formula & symmetry & case & theory & remark & result & experiment \\
\hline
trigonal BaMnOsO$_{6}$ & P312, #149 & parallel spins & DFT-PBEsol & - & largest spin moment on one atom 2.365 μB & - \\
tetragonal Hg$_{2}$Zn$_{5}$S$_{7}$ & I$\bar{4}$m2, #119 & - & hybrid DFT (HSE06) & - & theoretical band gap 1.74 eV & - \\
BaMgAg2Al & I-4m2 & +1% uniaxial strain along [110] & MN15-L & - & density of states within about 0.2 eV of the Fermi level 0.568 states/eV per atom & - \\
orthorhombic NbW$_{3}$C$_{4}$ & Fmm2, #42 & - & hybrid DFT (HSE06) & - & volume 10.5 Å³ per atom & - \\
rhombohedral FePt$_{3}$ & R$\bar{3}$m, #166 & at the lattice parameters of MoPt$_{3}$ & DFT-PBEsol & - & longitudinal speed of sound in a polycrystal 4.057 km/s; transverse speed of sound in a polycrystal 1.997 km/s; elastic Debye temperature 270.6 K & - \\
epsilon-TiO & - & -1.5% biaxial strain parallel to (0001) & DFT (r2SCAN) & - & lattice constant a 4.903 Å; lattice constant c 2.897 Å; density 5.275 g/cm³; mean distance to the nearest neighbour 1.992 Å; shortest distance from Ti to its first shell of neighbours 1.944 Å; longest distance from Ti to its first shell of neighbours 2.088 Å & unstrained TiO (Fm-3m): density = 4.96 g/cm³ (14% of both cation and anion sites vacant); unstrained TiO (P-62m): a = 4.994, c = 2.877 Å (single crystal, X-ray diffraction) \\
orthorhombic FeCo$_{10}$Ni & Pmm2, #25 & - & hybrid DFT (HSE06) & doubtful: the cell isn't fully relaxed & volume 11.8 Å³ per atom & - \\
Y2Re2CSi2 & C2/m & at 12 GPa & DFT-PBEsol & - & theoretical band gap 0.00 eV & - \\
monoclinic CoPtNi$_{2}$Si$_{4}$ & Pm, #6 & ε_[100] = -1%, uniaxial & DFT (r2SCAN) & doubtful & energy relative to the unstrained cell 0.880 meV/atom & - \\
tetragonal TaNi$_{2}$Al$_{2}$Ge & I4/mmm, #139 & - & HISS+SOC & - & volume 13.1 Å³ per atom & - \\
D019 Ti$_{3}$Sn & P6$_{3}$/mmc, #194 & - & DFT (r2SCAN) & - & volume 17.9 Å³ per atom & - \\
tetragonal Np$_{4}$O$_{4}$IBr$_{3}$ & I4mm, #107 & - & rev-vdW-DF2 & doubtful & density of states within about 0.4 eV of the Fermi level 1.792 states/eV per atom; spin polarisation near the Fermi level 99.87 % & - \\
monoclinic TaTiVWS$_{8}$ & P2/m, #10 & - & rev-vdW-DF2 & - & net moment 0.09 μB per atom & - \\
trigonal MnNiS$_{2}$O$_{8}$ & P$\bar{3}$m1, #164 & - & hybrid DFT (HSE06) & - & density 3.639 g/cm³; mean distance to the nearest neighbour 1.587 Å; lattice constant a 5.074 Å; lattice constant c 6.258 Å; mean distance from the S site to its 4 nearest neighbours 1.472 Å & - \\
trigonal WMo$_{2}$TiSe$_{8}$ & P3m1, #156 & - & r2SCAN+D3(BJ) & - & density of states within about 0.4 eV of the Fermi level 0.151 states/eV per atom & - \\
rhombohedral ScZrP$_{2}$ & R$\bar{3}$m, #166 & ε_[0001] = +1.2%, uniaxial & SG4 & - & density of states within about 0.2 eV of the Fermi level 0.378 states/eV per atom; mean Fermi velocity 6.290 10⁵ m/s; energy relative to the unstrained cell 0.987 meV/atom; uniaxial stress, positive in tension 1.578 GPa & - \\
orthorhombic Mo$_{4}$Cu$_{3}$ & Fmmm, #69 & ε_[001] = +1.2%, uniaxial & DFT (r2SCAN) & - & longest distance from Mo to its first shell of neighbours 3.046 Å; mean transverse strain -0.386 % & - \\
tetragonal PbTe$_{3}$ & P4/nmm, #129 & - & DFT (r2SCAN) & - & volume 33.5 Å³ per atom & - \\
trigonal Gd$_{2}$CN$_{2}$O$_{2}$ & P$\bar{3}$m1, #164 & -0.8% biaxial strain parallel to (0001) & hybrid DFT (HSE06) & - & theoretical band gap 5.05 eV & - \\
paratellurite (TeO$_{2}$) & - & - & LAK & - & volume 15.4 Å³ per atom & volume = 14.70 Å³/atom (diffraction) \\
orthorhombic Mg$_{3}$PbH$_{2}$ & Cmcm, #63 & - & hybrid DFT (HSE06) & - & lowest optical phonon at the zone centre (negative if imaginary) 48.11 cm⁻¹ & - \\
monoclinic Cd$_{3}$Al$_{2}$P$_{4}$ & C2/c, #15 & - & AM05 & - & hole mass (harmonic mean over directions) 0.249 m_e & - \\
trigonal BaCaAg$_{2}$As$_{2}$ & P$\bar{3}$m1, #164 & ε_[11$\bar{2}$0] = -0.75%, uniaxial & BEEF-vdW & - & energy relative to the unstrained cell 0.350 meV/atom; uniaxial stress, positive in tension -0.573 GPa & - \\
tetragonal Zn$_{5}$SeTe$_{4}$ & I$\bar{4}$m2, #119 & - & DFT-PBEsol & - & lowest optical phonon at the zone centre (negative if imaginary) 42.55 cm⁻¹ & - \\